Ca4Si2O7F2 (P21/c): theory against experiment

Density. Measurements give 2.978 g/cm³ (cuspidine, calculated from X-ray cell) and 2.98 g/cm³ (cuspidine, calculated from X-ray cell). Calculations give 3 g/cm³ with r²SCAN.

Volume. Measurements give 13.38 Å³/atom (diffraction) and 13.57 Å³/atom (diffraction). Calculations give 13.54 Å³/atom with r²SCAN.